At the r²SCAN level, Sc<sub>5</sub>Al<sub>3</sub>Ir<sub>4</sub>Co<sub>2</sub>Ni<sub>2</sub> [Pm] shows a net magnetic moment μ of 0.13 Bohr magnetons per atom.

At the r²SCAN level, GaAlAsSb [Cm] shows a closest atom–atom distance of 2.571 Å.

At the LDA level, PtNi<sub>5</sub>Al<sub>6</sub> [Pmmm] shows a density of states N(E) averaged over approximately E<sub>F</sub> ± 0.4 eV of 0.419 states/eV per atom.

At the LDA level, a (100)-oriented film of TiFePt<sub>2</sub> (~8 Å thick ({110} of the parent tetragonal lattice), outermost Fe replaced by Mn) (remark: doubtful) shows a density of states N(E) averaged over approximately E<sub>F</sub> ± 0.2 eV of 0.810 states/eV per atom, a degree of spin polarisation around E<sub>F</sub> of -34.95 % and a largest local magnetic moment (spin contribution) of 4.016 Bohr magnetons.

At the DD-r²SCANH level, Bi substituting for Ca (site 1 of 2) in CaMoO4 [C2/m] (1 in 4) shows a theoretical widest DOS gap near the Fermi level E<sub>F</sub> of 3.148 eV, a theoretical HOMO-LUMO gap of 3.068 eV, a net spin magnetisation per cell of 1 Bohr magnetons and a largest local magnetic moment (spin contribution) of 0.190 Bohr magnetons. Experimentally, undoped CaMoO4 (I41/a) has a band gap of 3.87 eV (powder, optical band gap).

According to r²SCAN, Fe substituting for Mn in L12 Mn3Ge [Pm-3m] (1 in 24) has a unit-cell parameter a of 3.772 Å, an average bond length at the dopant site (12 nearest neighbors) of 2.649 Å and a relative change in mean atomic volume of -0.631 %.

According to PBEsol, SrMgAu<sub>2</sub>Zn<sub>2</sub> [P-3m1] has an enthalpy of formation of -0.52 eV/atom.

According to r²SCAN, Fe<sub>3</sub>Co<sub>2</sub>Ni<sub>3</sub> [P4mm] has an elastic stiffness coefficient c<sub>44</sub> of 57.32 GPa and a largest local magnetic moment (spin contribution) of 2.950 Bohr magnetons.

At the LDA level, Sc<sub>Mg</sub> in CsK<sub>3</sub>Mg<sub>2</sub>Pb<sub>2</sub> [Pm] (1 of 8 replaced) (remark: doubtful: it includes the strain energy of another functional's geometry) shows a substitutional energy of 1.27 eV.

At the r²SCAN level, Cd<sub>2</sub>SnGeAs<sub>4</sub> [I-42m] shows a unit-cell parameter a of 5.905 Å, a c-axis lattice parameter of 12.29 Å, a theoretical density of 5.545 g/cm^3, a mean NN distance of 2.531 Å and a closest atom–atom distance of 2.466 Å.

According to PBEsol+SOC, Ag substituting for Cd in UCdO4 [R-3m] (1 in 4) has a net spin magnetisation per cell of 0.962 Bohr magnetons, a largest local magnetic moment (spin contribution) of 0.370 Bohr magnetons and a maximum absolute site-resolved orbital moment m<sub>orb</sub> of 0.008 Bohr magnetons.

According to PBEsol, the (11-20) CuGeAsS surface [R3m] (slab thickness = 5.7 Å) has a density of states N(E) averaged over approximately E<sub>F</sub> ± 0.2 eV of 0.363 states/eV per atom.